Computed values

InGaS$_{2}$Se (Cm) by HLE17 -> calculated smallest direct gap 1.013 eV
SrO (F-43m), on the lattice of BaO by r²SCANh -> calculated smallest direct gap 3.685 eV; vs experiment: SrO (Fm-3m): smallest direct gap = 5.79 eV (at X, at an unstated temperature, by optical measurements, on a single crystal)
MgCdSe$_{2}$ (R3m) by HISS+SOC -> calculated smallest direct gap 2.422 eV
AgInSnO4 (I-4) by HSE06 -> calculated smallest direct gap 2.054 eV, harmonic mean of the directional hole effective masses 3.823 m0
Al$_{2}$PSb (R3m) by HSE06 -> calculated smallest direct gap 1.263 eV
chalcopyrite zinc tin diphosphide (I-42d), +2.4% isotropic strain within the (100) plane by r2SCAN -> calculated smallest direct gap 0.954 eV; vs experiment: unstrained ZnSnP2 (I-42d): band gap = 1.45 eV (298 K)
rutile MgF2 (P42/mnm) by optB88-vdW -> calculated smallest direct gap 6.811 eV; vs experiment: band gap = 12.0 eV
In$_{3}$GaN$_{4}$ (I-42m) by TASK -> calculated smallest direct gap 0.740 eV
Cd$_{2}$ZnSeTe$_{2}$ (I-4m2) by HSE06 -> calculated smallest direct gap 1.476 eV
Mg$_{2}$Zn$_{2}$S$_{3}$Te (Amm2), under 4 GPa by HISS -> calculated smallest direct gap 2.439 eV
Zn<sub>4</sub>CsP<sub>2</sub>As (P4/mmm, #123) by B3LYP -> calculated smallest direct gap 1.248 eV
orthorhombic silicon(IV) sulfide, uniaxial strain ε = -3% along [100] by LDA -> calculated smallest direct gap 3.148 eV
RbKSb2S4 (C2) by HSE06 -> calculated smallest direct gap 2.514 eV
Ca$_{2}$Sn$_{3}$O$_{8}$ (C2/m), uniaxial strain ε = -1% along [010] by HSE06 -> calculated smallest direct gap 4.665 eV
CsRbAgSb (Ama2), -1.5% isotropic strain within the (001) plane by evGW@r²SCAN -> calculated smallest direct gap 2.365 eV
Li3NbO4 (I4/mmm), -1.5% biaxial strain in the (110) plane by r²SCAN+D3(BJ)-ATM -> calculated smallest direct gap 1.666 eV
Y$_{3}$GaO$_{6}$ (Cmc2$_{1}$), under 4 GPa by HSE06 -> calculated smallest direct gap 5.718 eV; vs experiment: Y3GaO6 (Cmc21) at ambient pressure: band gap = 5.49 eV (powder, UV-visible absorption)
Cs$_{5}$AgCl$_{4}$ (I4/mmm), uniaxial strain ε = +0.8% along [001] by LMBJ -> calculated smallest direct gap 1.642 eV
YScIn2N4 (Cm) by HSE06 -> calculated smallest direct gap 2.318 eV
sphalerite (zinc monosulfide) by TPSSh -> calculated smallest direct gap 3.074 eV; vs experiment: band gap = 3.54 eV (β, 300 K)
CsCu2BiCl6 (R-3), -1% uniaxial strain along [0001] by RS-DDH -> calculated smallest direct gap 4.635 eV
BaAl2Se2Te2 (Cccm), +2% uniaxial strain along [100], other dimensions held by MVS -> calculated smallest direct gap 3.294 eV
LiCuHfBr$_{6}$ (R3), +2.25% shear deformation between [1-100] and [0001] by mBEEF -> calculated smallest direct gap 2.225 eV
MgZn$_{2}$S$_{3}$ (I-4m2), under 3 GPa by LDA -> calculated smallest direct gap 2.400 eV
GaAl$_{2}$P$_{3}$ (P3m1), uniaxial strain ε = +3% along [0001] by HSE06@PBE -> calculated smallest direct gap 2.942 eV
In4AlGaAs4Sb2 (P1) by HSE06 -> calculated smallest direct gap 0.429 eV
RbKBr2 (Fm-3m), on the lattice of RbKCl2 by revPBE0 -> calculated smallest direct gap 6.574 eV
Cd4SSe3 (R3m) by HSEsol -> calculated smallest direct gap 1.400 eV
elpasolite K$_{2}$LiAlH$_{6}$, +0.8% isotropic strain within the (001) plane by PBEsol -> calculated smallest direct gap 2.820 eV
chalcopyrite silver indium ditelluride by evGW@r²SCAN -> calculated smallest direct gap 0.892 eV; vs experiment: smallest direct gap = 1.12 eV (300 K, absorption)
Cd$_{2}$Ga$_{2}$S$_{5}$ (P-3m1) by optB88-vdW -> calculated smallest direct gap 0.264 eV
MgMoN2 (P63/mmc), -4.5% biaxial strain in the (10-10) plane by HSE06 -> calculated smallest direct gap 1.981 eV